DFT results

Crystal  Space group  Case  Method  Result  measured
RhZnYGe2  I-4m2  neutral Zn vacancy, 25-atom supercell, referenced to the pure elements  DFT-PBEsol  formation enthalpy 0.42 eV  -
Pd2CoNiSb8  P-1  -  PBEsol+DMFT  largest paramagnetic-state d-shell local moment at long times 0.095 Bohr magnetons; largest instantaneous d-shell magnetic moment 1.343 Bohr magnetons; quasiparticle mass renormalisation 1.077  -
KAgCdS2  P2/c  neutral S interstitial, 30-atom cell  DFT-HSE06  theoretical largest energy gap near the Fermi level 2.938 eV; theoretical E_LUMO − E_HOMO 2.938 eV  undoped KAgCdS2 (alloy, P-3m1): band gap = 1.92 eV (diffuse reflectance)
NaCN4H3O  Pmma  C-site P, 1/4 substitution  rev-vdW-DF2  total spin magnetic moment of the cell 1 Bohr magnetons; maximum local spin moment 0.193 Bohr magnetons  -